Computed values

TiTaSi (space group #127), (1+1) SL by PBEsol+SOC → volume per atom 15.4 A^3/atom
PtCo3 (space group #139) by r²SCAN → volume per atom 12.1 A^3/atom
InAu3Cu3Ag (space group #187), (3+3) SL by PET-MAD-S 1.6 (machine-learned potential) → volume per atom 16.0 A^3/atom
HfZrSi2Se8 (space group I-4) by GGA-PBEsol → volume per atom 21.5 A^3/atom
Ir2FeMnHf4 (space group #123), (1+1) SL by GGA-PBEsol → volume per atom 16.1 A^3/atom
ordered HgSe0.25Te0.75 (space group #156) by GGA-PBEsol → volume per atom 33.2 A^3/atom
Hf4CN2 (space group I-4m2) by GGA-PBEsol → volume per atom 13.3 A^3/atom
PdV5 (space group #123) by r²SCAN → volume per atom 13.6 A^3/atom
ordered Ba2Zn0.5Cd0.5 (space group #129), (2+2) SL by r²SCAN → volume per atom 45.2 A^3/atom
TaNb3Ni4 (space group I4mm) by r2SCAN+rVV10 → volume per atom 14.2 A^3/atom
GaRhCoMo (space group #129), (1+1) SL by PET-OMat-S (machine-learned potential) → volume per atom 13.6 A^3/atom
Cd3Tl3Zr (space group #166), (1+1) SL by GGA-PBEsol → volume per atom 24.6 A^3/atom
Pd4AlHfCd2 (space group #129), (2+2) SL by GGA-PBEsol → volume per atom 16.1 A^3/atom
InCr2Y2 (space group #65) by r²SCAN → volume per atom 21.7 A^3/atom
PdNbTa (space group #125), (2+2) SL by r²SCAN → volume per atom 17.4 A^3/atom
CoNbTa (space group #125), (2+2) SL by r²SCAN → volume per atom 15.4 A^3/atom
NbRuO4 (space group Pmn21), 2 + 2 superlattice by r²SCAN → volume per atom 11.3 A^3/atom
MnCuNaTeSe (space group #156), (2+2) SL by BEEF-vdW → volume per atom 24.1 A^3/atom
WMoCa2O8 (space group #13), (2+2) SL by PET-OMat-S (machine-learned potential) → volume per atom 13.5 A^3/atom
Ir10TiTa (space group #51), (2+2) SL by r²SCAN → volume per atom 14.5 A^3/atom
CrWMn2O8 (space group Amm2), 1 + 1 superlattice by r²SCAN → volume per atom 13.1 A^3/atom
HgZnMg4As4 (space group #156), (1+1) SL by WC → volume per atom 20.7 A^3/atom
BaSrNi6 (space group R-3m), 2 + 2 superlattice by PET-OMat-S (machine-learned potential) → volume per atom 18.9 A^3/atom
LiNbO2 (space group P63/mmc) by GGA-PBEsol → volume per atom 9.4 A^3/atom [observed: volume 9.66 Å³/atom (diffraction)]
Al10IrCu (space group #47), (2+2) SL by PET-MAD-S 1.6 (machine-learned potential) → volume per atom 15.2 A^3/atom
Ga2ZnCuHf4 (space group #166) by SevenNet-0 (machine-learned potential) → volume per atom 17.8 A^3/atom
HgZnAg2Pd4 (space group #47), (3+3) SL by SOGGA11 → volume per atom 16.6 A^3/atom
bismuth orthoniobate (space group #36) by DFT-LDA → volume per atom 13.2 A^3/atom [observed: BiNbO4 (P-1): volume 13.55 Å³/atom (diffraction)]
Janus SnSeS (space group #156), (1+1) SL by rVV10 → volume per atom 25.3 A^3/atom
HfTiTe3 (space group P21/m) by SevenNet-l3i5 (machine-learned potential) → volume per atom 26.7 A^3/atom
SrCaF4 (space group P4/mmm), 1 + 1 superlattice by PET-MAD-S 1.6 (machine-learned potential) → volume per atom 14.8 A^3/atom
PbNi2La (space group #51) by GGA-PBEsol → volume per atom 19.7 A^3/atom